DFT results

With SevenNet-0 (machine-learned potential), we obtain for tetragonal lead(II) titanate (#99) (-0.75% uniaxial strain along [110]) a volume of 14.3 Å³/atom. Experiment gives unstrained PbTiO3 (P4mm) a volume of 12.67 Å³/atom (158 K, diffraction). With LDA, we obtain for AlGaAsSb (#160) a formation energy of -0.24 eV/atom. Calculations on WMoO6 (Fm-3m) (+2.4% biaxial strain in the (001) plane, other dimensions held) with PET-OMAD-S (machine-learned potential) yield an energy relative to the unstrained cell of 28.38 meV/atom and a mean in-plane stress, positive in tension of 12.97 GPa. With GGA-PBE, we obtain for NaCl-type stannous selenide a volume of 27.9 Å³/atom. In experiments on SnSe (Fm-3m), the volume is 27.27 Å³/atom (diffraction). Calculations on alumotantite (aluminum orthotantalate) with LDA yield a computed band gap of 2.98 eV. Calculations on AuSbTe2 (#160) with LDA yield a density of states within about 0.2 eV of the Fermi level of 0.558 states/eV per atom and a mean Fermi velocity of 8.780 10⁵ m/s. Calculations on PbFCl-type BaFI (-2.25% uniaxial strain along [110]) with GGA-PBE yield a lattice constant a of 4.562 Å, a lattice constant c of 8.990 Å, a density of 5.028 g/cm³, a mean distance to the nearest neighbour of 2.989 Å, a shortest distance from Ba to its first shell of neighbours of 2.695 Å and a longest distance from Ba to its first shell of neighbours of 2.695 Å. In experiments on BaFI (P4/nmm), the density is 5.45 g/cm³ (Eu-doped). In experiments on unstrained BaFI (E0_1 type, P4/nmm), a = 4.66, c = 7.95 Å. Calculations on a 2D sheet of platinum(IV) selenide with GGA-PBEsol yield an electron affinity of 4.34 eV. With HSE06@PBE, we obtain for LuYLa2O6 (#156) a computed smallest direct gap of 6.105 eV. Calculations on Ta2S5 (C2/m) with GGA-PBE (remark: without LO-TO splitting) yield a highest zone-center phonon frequency of 490 cm-1. Calculations on α-SnO (P4/nmm) (+1.5% biaxial strain in the (001) plane) with PBE+D3(BJ) yield a volume of 17.8 Å³/atom. As measured, unstrained SnO (P4/nmm) has a volume of 17.46 Å³/atom (diffraction). With PET-MAD-S 1.6 (machine-learned potential), we obtain for Mg2Zn3STe4 (Cm) a shear modulus (Hill average) of 19.95 GPa and a Young's modulus (Hill average) of 52.19 GPa. With PET-OMat-S (machine-learned potential), we obtain for Zn2Hg3Mg3Se8 (#35) (on the lattice of Cd3Hg3Zn2Se8) a shear modulus (Hill average) of 18.05 GPa, a Young's modulus (Hill average) of 46.80 GPa, a Poisson's ratio (Hill average) of 0.296, a longitudinal speed of sound in a polycrystal of 3.455 km/s, a transverse speed of sound in a polycrystal of 1.859 km/s and an elastic Debye temperature of 202.2 K. Calculations on MoSSe (P-6m2) (-1% biaxial strain in the (0001) plane) with MACE-MPA-0+D3(BJ) (machine-learned potential) yield a lowest optical phonon at the zone centre (negative if imaginary) of 19.51 cm⁻¹. With MACE-MPA-0 (machine-learned potential), we obtain for SnZnAc2 (#225) (+0.5% biaxial strain in the (001) plane) a volume of 32.7 Å³/atom. Calculations on HgZnS2 (#156) with LDA (remark: doubtful: the gap is so narrow that the bands may be inverted) yield a hole mass (harmonic mean over directions) of 0.125 m_e. Calculations on Ca3AsBr3 (#221) with PBE0@PBE yield a computed band gap of 3.31 eV. With r²SCAN, we obtain for PdPtFe2 (#65) (at 4 GPa) a net magnetic moment of 1.72 μB/atom. Calculations on AlTi4N3 MAX phase with PW91 yield a volume of 11.5 Å³/atom. Measurements on it find a volume of 11.33 Å³/atom (diffraction). With r²SCAN, we obtain for silver orthovanadate (#2) (+1% biaxial strain in the (001) plane) a mean electron effective mass of 1.45 m_e. With TPSS, we obtain for ZrCo2Si6 (#164) (+1% biaxial strain in the (11-20) plane) a density of states within about 0.2 eV of the Fermi level of 0.297 states/eV per atom. Calculations on hexagonal disilver oxide (+3% biaxial strain in the (0001) plane) with GGA-PBEsol yield a volume of 14.0 Å³/atom. In experiments on unstrained Ag2O (Pn-3m), the volume is 17.50 Å³/atom (diffraction). Calculations on Sb2TaReO8 (#82) with r²SCAN yield a net magnetic moment of 0.01 μB/atom. Calculations on TiSnBa2O6 (#123) (started as Pmmm) with GGA-PBE yield an energy relative to the P4/mmm structure of 0.00 meV/atom. Calculations on AlIn3Cu4O8 (#10) with GGA-PBEsol yield a formation energy of -1.38 eV/atom. With SevenNet-0 (machine-learned potential), we obtain for Sc3Si2N3O4 (#119) a lowest optical phonon at the zone centre (negative if imaginary) of -175.0 cm⁻¹. Calculations on tetradymite-type Sb2SeTe2 (#166) (-1.6% biaxial strain in the (0001) plane) with vdW-DF-C09 yield an energy relative to the unstrained cell of 3.864 meV/atom and a mean in-plane stress, positive in tension of -1.298 GPa. With SCAN, we obtain for AlBiTi2O6 (#123) (remark: doubtful) a density of states within about 0.2 eV of the Fermi level of 0.070 states/eV per atom. Calculations on rutile GeO2 (P42/mnm) with GGA-PBEsol yield a formation energy of -1.76 eV/atom. As measured, it has a formation enthalpy of -580.1 kJ/mol (298.15 K). Calculations on cassiterite (tin(IV) oxide) with LDA (remark: without LO-TO splitting) yield a highest zone-center phonon frequency of 749 cm-1. As measured, it has a highest zone-centre phonon of 776 cm⁻¹ (rutile, B2g Raman). Calculations on InTlK2 (#216) with TPSS yield a density of states within about 0.2 eV of the Fermi level of 0.251 states/eV per atom and a mean Fermi velocity of 5.620 10⁵ m/s. With PET-MAD-S 1.6 (machine-learned potential), we obtain for SnCuPd2 (#11) a shear modulus (Hill average) of 23.43 GPa and a Young's modulus (Hill average) of 66.09 GPa.